Task: estimate the r2SCAN+rVV10 result for ordered GaSe₀.₇₅S₀.₂₅ in P3m1 (under biaxial strain of -1.5% in the (0001) plane).
Answer: electron band mass 0.50 mₑ

Q: What does DFT-PBE give for LiZn₃ in Fm-3m?
A: The volume is 14.3 Å³ per atom.

Task: estimate the DFT-HSE06 result for a 2D sheet of ordered VSe₁.₅Te₀.₅ (lattice parameters set to Mo₂Se₃Te values).
Answer: net magnetization 0.33 μB/atom

Task: estimate the MACE-MPA-0 (machine-learned potential) result for ordered SnSe₁.₅S₀.₅ in R-3m.
Answer: volume 26.9 Å³ per atom

Q: What does DFT-PBEsol give for hexagonal Mg₂Ni?
A: The DOS near EF (about ±0.4 eV) is 0.493 states/eV per atom.

In the lab, unstrained Ni2MnSn (L2_1 Heusler, Fm-3m) shows a = 6.05 Å.
Task: estimate the DFT-PBEsol result for Heusler Ni2MnSn in Fm-3m (-1.6% biaxial strain in the (111) plane).
Answer: lattice parameter along the a axis 5.922 Å, crystallographic density Dx 9.313 g/cc, mean nearest-neighbour distance 2.544 Å, shortest Sn–neighbor distance in the first coordination shell 2.556 Å, distance from tin to the furthest atom in its first coordination sphere 2.591 Å and out-of-plane strain ε⊥ for the (111) orientation 1.289 %

Q: What does DFT (LDA) give for MoPdGe in P4/nmm?
A: The DOS near EF (about ±0.2 eV) is 0.670 states/eV per atom.

Task: estimate the DFT-PBEsol result for Nb₃MoCrN₅ in P3m1 (pressurized to 6 GPa).
Answer: relative volume change -1.670 %

In the lab, unstrained W0.5Mo0.5S2 (alloy, P63/mmc) shows a band gap of 1.4 eV (photoluminescence at ambient conditions).
Task: estimate the GFN1-xTB (tight binding) result for ordered W₀.₅Mo₀.₅S₂ in Cm (under biaxial strain of -3.6% in the (100) plane).
Answer: calculated bandgap energy 1.59 eV

Task: estimate the DFT (LDA) result for CsYSn₂O₆ in I-42m.
Answer: calculated minimum direct band gap 0.797 eV

Q: What does DFT (LDA) give for BaSrHfTiO₆ in P4/nmm (remark: doubtful)?
A: The electron band mass is 0.63 mₑ.

Task: estimate the DFT-PBEsol result for AuAlTe2 in R3m.
Answer: volume 30.2 Å³ per atom